Simulation summary

Within DFT (LDA), trigonal AgAl5 intermetallic (P-3m1, #164) is found to have an average volume per atom of 15.8 Å³/atom.

Within SevenNet-0 (machine-learned potential), hexagonal TiPdGe (titanium palladium germanide) (P-62m, #189) (+3.6% (0001) biaxial strain) is found to have an energy relative to the unstrained structure of 9.527 meV atom⁻¹ and a mean in-plane stress σ∥ (positive = tensile) of 2.389 GPa.

Ba2TlTaO6 (Fm-3m) was studied in DFT-r2SCAN, where its calculated band gap equals 2.94 eV.

cubic MgTiIrRh intermetallic (F-43m, #216) was studied in TPSS, where its mean density of states in a window of roughly ±0.2 eV centred on EF equals 0.125 states/eV per atom.

SrCaCd4Se6 (C2) was studied in optB88-vdW (remark: doubtful: it includes the strain energy of another functional's geometry), where its energy relative to the composition-weighted average of SrCa5Se6 and SrCd5Se6 in their C2/m forms equals 13.28 meV atom⁻¹.

Within PET-OMAD-S (machine-learned potential), orthorhombic ScYPtGa intermetallic (Amm2, #38) is found to have an average volume per atom of 20.5 Å³/atom.

Within r²SCAN+D3(BJ)+SOC, Sc3RuPt2 (P4/mmm) is found to have an average volume per atom of 16.8 Å³/atom.

Within DFT-HSE06, GeSc2S4 (R3m) is found to have a calculated smallest direct gap of 1.605 eV.

NiPdO2 (I4122) was studied in DFT-r2SCAN, where its calculated band gap equals 0.00 eV.

monoclinic GeCu2O4 (C2/c, #15) (+1.2% strain applied along the [100] axis) was studied in DFT-HSE06, where its calculated smallest direct gap equals 3.767 eV, its maximum spin magnetic moment on a single atom equals 0.764 μ_B, its energy relative to the unstrained structure equals 1.308 meV atom⁻¹ and its tension-positive uniaxial stress equals 3.236 GPa. Experimentally, GeCu2O4 (I41/amd) has an ordered moment of 0.89 μB (for Cu, roughly, at 2 K, by neutron diffraction, on a powder).

CdHg2Zn2Se5 (R3m) (+3.6% biaxial strain in the (0001) plane) was studied in HISS+SOC, where its average volume per atom equals 27.3 Å³/atom.

Within DFT (LDA), rhombohedral CaSn2N2 (calcium tin nitride) (R-3m, #166) is found to have an average volume per atom of 17.5 Å³/atom.

TiRuPt (P63/mmc) was studied in OFR2, where its mean density of states in a window of roughly ±0.2 eV centred on EF equals 0.621 states/eV per atom.

trigonal Zr3NbGa2N2 (zirconium niobium gallium nitride) (P3m1, #156) was studied in DFT-HSE06, where its calculated band gap equals 0.00 eV.

Within DFT-r2SCAN, trigonal NbMoSe2Te2 (P3m1, #156) is found to have a net spin moment of 0.00 μB/atom.

monoclinic HgPtCl6 (mercury platinum chloride) (C2/m, #12) was studied in TASK, where its directional harmonic mean hole mass ⟨1/mh*⟩⁻¹ equals 1.901 m_0.